## SnP2 [Pa-3]
PBEsol results
electronic DOS in a window of about ±0.4 eV centered on the Fermi energy: 0.236 states/eV per atom

## Cu2O [Pn-3m], at 2 GPa
HSE06 results
calculated lowest direct bandgap: 2.102 eV
observed: Cu2O (cuprite, Pn-3m) at ambient pressure: band gap = 2.17 eV

## ZrSnO4 [P-3m1], +1.5% biaxial strain in the (0001) plane
PBE+D3(BJ) results
strain energy: 7.117 meV per atom
half-trace of the in-plane stress tensor (compression negative): 5.632 GPa

## Pd2ZnBi [Fm-3m]
PBE results
remark: without LO-TO splitting
highest-frequency Γ mode without LO–TO splitting: 122 cm-1

## CaHgGeSb$_2$ [P-6m2, no. 187], -0.8% equibiaxial strain in (0001)
r2SCAN results
electronic DOS in a window of about ±0.2 eV centered on the Fermi energy: 0.570 states/eV per atom
strain energy: 0.748 meV per atom
half-trace of the in-plane stress tensor (compression negative): -0.472 GPa

## Ce3In [Pm-3m]
PBEsol results
net magnetic moment μ: 0.51 μB per atom

## AuCu3Sn4 [P2/m]
LAK results
remark: doubtful: it includes the strain energy of another functional's geometry
ΔE$_f$: 0.13 eV/atom

## ordered Ga$_{0.875}$Al$_{0.125}$P$_{0.75}$Sb$_{0.25}$ [Pm, no. 6]
PBEsol results
lattice constant a: 9.461 Å
b-axis lattice constant: 3.952 Å
c lattice constant: 9.462 Å
crystallographic density D$_x$: 4.439 g/cm3
average distance from each atom to its closest neighbor: 2.389 Å
∠(a, c) of the conventional cell: 92.89 degrees

## ordered NbMoGe$_{1.5}$Si$_{2.5}$ [Amm2, no. 38]
r2SCAN results
crystallographic density D$_x$: 6.973 g/cm3
average distance from each atom to its closest neighbor: 2.659 Å
lattice constant a: 9.282 Å
b-axis lattice constant: 4.647 Å
c lattice constant: 8.127 Å
⟨d⟩ from the Nb site to its 10 NNs: 2.686 Å

## ordered MnGa$_{0.5}$Al$_{0.5}$Pb [P4mm, no. 99]
r2SCAN results
net magnetic moment μ: 1.19 μB per atom

## Cd2SnGeS4, sheet, on the lattice of Pb2SnGeS4
LDA results
remark: doubtful
electron work function: 4.81 eV

## Mg$_3$PH$_3$ [Pm-3m, no. 221]
PBEsol results
ΔE$_f$: -0.14 eV/atom

## ordered CsSnBr$_{1.5}$I$_{1.5}$ [Cmmm, no. 65]
r2SCAN results
cell volume per atom: 44.0 Å³/atom

## BeZn$_3$S$_4$ [P3m1, no. 156]
PBEsol results
ΔE$_f$: -0.85 eV/atom

## Ag$_2$InGe [Fm-3m, no. 225], in the unit cell of Ni$_2$InGe
PBEsol results
calculated bandgap: 0.00 eV

## tetragonal SiS2 [I-42d], on the lattice of GeS2
PBEsol results
remark: without LO-TO splitting
highest-frequency Γ mode without LO–TO splitting: 520 cm-1
observed: unstrained SiS2 (bulk chain structure of edge-sharing tetrahedra, Ibam): highest zone-centre phonon = 630 cm⁻¹ (Raman)

## WTiS$_3$Se [P3m1, no. 156]
GFN1-xTB (tight binding) results
lowest Γ-point phonon frequency excluding acoustic modes (imaginary reported as negative): 18.04 cm-1

## ordered In$_{0.5}$Ga$_{0.5}$P [P-4m2, no. 115], in the unit cell of InGaAs$_2$
PET-MAD-S 1.6 (machine-learned potential) results
bulk modulus B$_0$: 44 GPa

## LiAuF$_6$ [R-3, no. 148], +1.6% equibiaxial strain in (0001)
PBEsol results
remark: doubtful
lattice constant a: 5.152 Å
observed: unstrained LiAuF6 (R-3): a = 4.995, c = 13.704 Å

## MgZnO2 [Cm]
PBE+D3 results
cell volume per atom: 12.3 Å³/atom

## ordered Ga$_{0.5}$Al$_{1.5}$O$_3$ [R3, no. 146]
PBE results
cell volume per atom: 9.0 Å³/atom

## BeLa$_2$Sb$_2$Te [P-6m2, no. 187]
GW (G₀W₀@PBE) results
calculated bandgap: 1.21 eV

## ordered Sn$_{0.25}$Si$_{0.75}$O$_2$ [Fmm2, no. 42], in the unit cell of GeSi$_3$O$_8$
HSE06@PBE results
calculated lowest direct bandgap: 5.232 eV

## FeMoSi$_2$ [P2$_1$, no. 4], [010]–[100] shear strain: +4.5%
PBEsol results
electronic DOS in a window of about ±0.2 eV centered on the Fermi energy: 0.787 states/eV per atom
spin polarization near E$_F$: 2.31 %
largest local spin magnetic moment μ$_{spin}$: 0.294 μ_B
strain energy: 8.945 meV per atom
σ$_{shear}$: 4.985 GPa